Computed values

CaRuGa2 (R-3m, No. 166), (11-20) slab, 4.2 Å film by PBEsol -> calculated band gap 0.0 eV
HfS3 (P2_1/m, No. 11) by DD-PBE0 -> calculated band gap 1.9 eV; vs experiment: band gap = 1.95 eV
In2Al5GaSe4S4 (Cm, No. 8) by B3LYP -> calculated band gap 2.4 eV
Ca2Pd6Sn (P-3m1, No. 164), (0001) slab, 17.9 Å film by r2SCAN+D3(BJ)+SOC -> calculated band gap 0.0 eV